HSE06 predicts that tetragonal O7PaRbV2 (P4/mmm) has a calculated band-gap energy of 2.13 eV.

r2SCAN predicts that orthorhombic InSn3Sr (Pnma) has a calculated band-gap energy of 0.00 eV.

HSE06 predicts that trigonal F6NaNiSc (P-31c) has a calculated band-gap energy of 6.60 eV.

r2SCAN predicts that orthorhombic AuCaCuY (Amm2) has a calculated band-gap energy of 0.00 eV.

HSE06 gives triclinic C12H21N2NaS (P-1) a calculated band-gap energy of 4.01 eV.

r2SCAN predicts that Ta4GaAl (P4/mcc) has a calculated band-gap energy of 0.00 eV.

r2SCAN predicts that monoclinic KLiMnN2 (C2/m) has a calculated band-gap energy of 0.00 eV.

HSE06 predicts that Dion–Jacobson perovskite Nb3O10RbSr2 has a calculated band-gap energy of 2.91 eV.

GW (G0W0 from r2SCAN) predicts that rhombohedral BiLaO3 (R-3) has a calculated band-gap energy of 4.31 eV.

r2SCAN+rVV10 predicts that BaLaAgTe2Se (Cmcm) has a calculated band-gap energy of 1.36 eV.

HSE06 predicts that triclinic C10H10Cl3MnN2O (P-1) has a calculated band-gap energy of 2.57 eV.

HSE06 gives AgPdTe3 (P-1) a calculated band-gap energy of 0.00 eV.

r2SCAN+U gives monoclinic CoO8Ta2Zn2 (C2/c) a calculated band-gap energy of 3.34 eV.

r2SCAN predicts that Au4SiP8 (I41/a) has a calculated band-gap energy of 0.84 eV.

HSE06 predicts that rhombohedral F6FrRh (R-3) has a calculated band-gap energy of 2.06 eV.

r2SCAN gives La6Ru2Ga (C2/m) a calculated band-gap energy of 0.00 eV.

r2SCAN predicts that orthorhombic Mo6NbW5 (Immm) has a calculated band-gap energy of 0.00 eV.

GW (G0W0 from r2SCAN) predicts that Ga3AlO6 (R-3) has a calculated band-gap energy of 6.09 eV. Experiment gives Al0.5Ga1.5O3 (alloy, monoclinic beta, C2/m) a band gap of 5.15 eV (film, XPS energy loss onset).

r2SCAN gives orthorhombic I3KO13V2 (Ima2) a calculated band-gap energy of 1.85 eV.

r2SCAN gives Li3PrP2 (P-3m1) (remark: 4f levels left out) a calculated band-gap energy of 0.42 eV.

HSE06 gives Ni2P3O10 (P21/m) a calculated band-gap energy of 1.17 eV.

r2SCAN predicts that orthorhombic B5H2K3O10 (Fdd2) has a calculated band-gap energy of 5.54 eV.

r2SCAN predicts that tetragonal CaZn8 (I4/mmm) has a calculated band-gap energy of 0.00 eV.

HSE06 gives LiBaVCl6 (P312) a calculated band-gap energy of 2.88 eV.